First-principles data

MgCd$_{2}$P$_{2}$ (P$\bar{3}$m1) by DFT-HSE06 (remark: doubtful: it includes the strain energy of another functional's geometry) -> formation energy per atom -0.26 eV atom⁻¹
AlPt$_{3}$ (Pm$\bar{3}$m) by r2SCAN+D3(BJ) -> formation energy per atom -0.73 eV atom⁻¹; vs measured: AlPt3 (P4/mbm): formation enthalpy -280 kJ/mol (quoted from the de Boer 1988 and Pretorius 1991 compilations)
Cs$_{2}$AuAs (Cmcm) by AM05 -> formation energy per atom -0.44 eV atom⁻¹
Gd$_{2}$La$_{2}$O$_{3}$N (Pm) by SevenNet-l3i5 (machine-learned potential) -> formation energy per atom -2.55 eV atom⁻¹
Lu4TeS5 (Pm) by vdW-DF2 -> formation energy per atom -2.03 eV atom⁻¹
Na$_{2}$CdZn$_{3}$AlGaSe$_{8}$ (P1) by DFT-PBEsol -> formation energy per atom -0.75 eV atom⁻¹
Zn6S5O (Pm) by DFT-PBEsol -> formation energy per atom -0.88 eV atom⁻¹
Ag$_{7}$P (Fm$\bar{3}$m) by DFT-r2SCAN -> formation energy per atom 0.12 eV atom⁻¹
InAl2P2Bi (P3m1) by DFT-r2SCAN -> formation energy per atom -0.25 eV atom⁻¹
Sc$_{2}$Ir$_{3}$Ga (R$\bar{3}$m) by DFT (LDA) (remark: doubtful: it includes the strain energy of another functional's geometry) -> formation energy per atom -0.82 eV atom⁻¹
GaBiSSe$_{3}$ (P1) by DFT-PBEsol -> formation energy per atom -0.32 eV atom⁻¹
In$_{3}$B$_{2}$As$_{5}$ (Imm2) by rVV10 (remark: doubtful: it includes the strain energy of another functional's geometry) -> formation energy per atom 0.12 eV atom⁻¹
RhIn$_{2}$ (I4/mcm) by RPA@r2SCAN (remark: doubtful: it includes the strain energy of another functional's geometry) -> formation energy per atom -0.40 eV atom⁻¹
In$_{4}$GaPAs$_{4}$ (R3m) by DFT (LDA) (remark: doubtful: it includes the strain energy of another functional's geometry) -> formation energy per atom -0.23 eV atom⁻¹
Ni$_{2}$AgSn (Cmcm) by DFT-PBEsol -> formation energy per atom -0.08 eV atom⁻¹
ZrSnO4 (I-4m2) by DFT-PBEsol -> formation energy per atom -2.55 eV atom⁻¹